According to DFT-r2SCAN, Mn2Pd9Zn (P4/mmm) has an elastic constant (C11) of 198 GPa, an elastic constant (C12) of 148 GPa, an elastic constant (C13) of 146 GPa, an elastic constant (C33) of 198 GPa, an elastic constant (C44) of 77.1 GPa and an elastic constant (C66) of 75.5 GPa. At the DFT-r2SCAN level, tetragonal In7PtBa2 (P-4m2, #115) shows a formation energy of -0.54 eV per atom. According to DFT-r2SCAN, monoclinic PdHf2Sb (P21/m, #11) has an electrons per atom (filled shells, Hf 5d) of 3.0, a band centre from the Fermi level (filled shells, Hf 5d) of -2.37 eV, an electrons per atom (filled shells, Pd 4d) of 9.1, a band centre from the Fermi level (filled shells, Pd 4d) of -4.23 eV, an electrons per atom (filled shells, Sb 5s) of 1.5 and a band centre from the Fermi level (filled shells, Sb 5s) of -10.64 eV. According to DFT-r2SCAN, trigonal Al3Ca3SbSi2O14 (P321, #150) has a gap slope with pressure of 46.2 meV/GPa, a calculated gap slope with log volume of -5.38 eV, a calculated least direct gap slope with log volume of -5.02 eV and a hydrostatic bulk modulus of 117 GPa. According to r2SCAN+U, triclinic NiCaP2O7 (P-1, #2) has an electrons per atom (filled shells, Ni 3d) of 8.2, a band centre from the valence band top (filled shells, Ni 3d) of -2.30 eV, an electrons per atom (filled shells, P 3p) of 1.1, a band centre from the valence band top (filled shells, P 3p) of -5.43 eV, an electrons per atom (filled shells, O 2p) of 5.1 and a band centre from the valence band top (filled shells, O 2p) of -3.05 eV. According to DFT-r2SCAN, orthorhombic IrRu5Hf6 (Immm, #71) has an electrons per atom (filled shells, Hf 5d) of 2.9, a band centre from the Fermi level (filled shells, Hf 5d) of -3.45 eV, an electrons per atom (filled shells, Ru 4d) of 7.4, a band centre from the Fermi level (filled shells, Ru 4d) of -3.16 eV, an electrons per atom (filled shells, Ir 5d) of 7.9 and a band centre from the Fermi level (filled shells, Ir 5d) of -4.02 eV. According to DFT-r2SCAN, orthorhombic InNa2 (C2221, #20) has an electrons per atom (filled shells, In 5s) of 1.4, a band centre from the Fermi level (filled shells, In 5s) of -4.93 eV, an electrons per atom (filled shells, In 5p) of 2.6 and a band centre from the Fermi level (filled shells, In 5p) of -1.57 eV. At the DFT-r2SCAN level, orthorhombic NiHf2N (Cmcm, #63) shows a width of hyperbolic range of 0.00 eV and a mean interband ε2 from 800 to 2500 nm of 31. At the DFT-r2SCAN level, cubic ZrSc6Se8 (Fm-3m, #225) shows a nearest neighbours (Sc–Se) of 2.71 Å and a nearest neighbours (Zr–Se) of 2.77 Å. At the r2SCAN+rVV10 level, AuSn2SeS3 (R-3m) shows a formation energy of -0.33 eV per atom. At the r2SCAN+U shifted to the HSE06 gap level, monoclinic Na5LiNi2C2O14P2 (Pm, #6) shows a refractive index at long wavelengths of 1.59, an electronic permittivity of 2.54, a refractive index at 589 nm of 1.61, a birefringence at long wavelengths of 0.080, a birefringence at 589 nm of 0.084 and a Abbe number of 59. At the DFT-r2SCAN level, monoclinic Zr2HfSc8 (C2/m, #12) shows a mean Bader charge (Sc) of 0.61 e, a mean Bader charge (Hf) of -1.88 e and a mean Bader charge (Zr) of -1.49 e. According to DFT-r2SCAN, tetragonal AlIr4Ca2Si3 (P-4m2, #115) has an elastic constant (C11) of 241 GPa, an elastic constant (C12) of 115 GPa, an elastic constant (C13) of 128 GPa, an elastic constant (C33) of 226 GPa, an elastic constant (C44) of 56.0 GPa and an elastic constant (C66) of 86.1 GPa. According to r2SCAN+rVV10, triclinic C10H12S4 (P-1, #2) has a formation energy of 0.00 eV per atom. At the DFT-r2SCAN level, hexagonal Nb2SrBa3O9 (P63/mmc, #194) shows an electrons per atom (filled shells, Ba 5p) of 5.9, a band centre from the valence band top (filled shells, Ba 5p) of -11.07 eV, an electrons per atom (filled shells, Nb 4d) of 2.6, a band centre from the valence band top (filled shells, Nb 4d) of -3.27 eV, an electrons per atom (filled shells, O 2p) of 5.1 and a band centre from the valence band top (filled shells, O 2p) of -1.82 eV. At the r2SCAN+U level, tetragonal WMnZnO6 (P42nm, #102) shows a Neel temperature of 37 K, a mean field temperature of 48 K, a Curie Weiss temperature of 8.6 K, a magnon bandwidth of 11 meV and a fastest magnon speed of 2.5 km/s. According to DFT-r2SCAN, cubic IrBaGe (P213, #198) has a states at the Fermi level of 0.70 per eV per atom. According to r2SCAN+rVV10, hexagonal CeCsSe2 (P63/mmc, #194) has an electrons per atom (filled shells, Cs 5p) of 6.0, a band centre from the valence band top (filled shells, Cs 5p) of -9.40 eV, an electrons per atom (filled shells, Ce 5d) of 1.7, an electrons per atom (filled shells, Ce 4f) of 1.2, a band centre from the valence band top (filled shells, Ce 4f) of -0.24 eV and an electrons per atom (filled shells, Se 4p) of 4.8. According to DFT-r2SCAN, trigonal Lu3As2Se (P-3m1, #164) has a unscreened plasma energy of free electrons of 4.20 eV, a least unscreened plasma energy over polarisations of 3.53 eV, a lowest plasmon of 1.43 eV, a width of clear window above plasmon of 0.41 eV, a sunlight absorbed by an opaque piece of 58 % and a daylight through a 10 nm film of 60 %. At the DFT-r2SCAN level, CaLa4Ir2 (Ima2) shows a calculated band gap with spin-orbit coupling of 0.00 eV. At the r2SCAN+U level, monoclinic CrP4O12 (P21, #4) shows a net magnetic moment of 0.12 μB per atom. According to r2SCAN+rVV10, Cs2Pd3S4 (Fmmm) has a mean electron effective mass of 1.30 electron masses. At the r2SCAN+rVV10 level, wurtzite HgTe (P63mc) shows a volume of 34.8 Å³ per atom. Experiment gives HgTe (F-43m) a volume of 33.50 Å³/atom (diffraction). At the DFT-r2SCAN level, tetragonal Ni9Mn2Mg (P4/mmm, #123) shows a net magnetic moment of 0.99 μB per atom.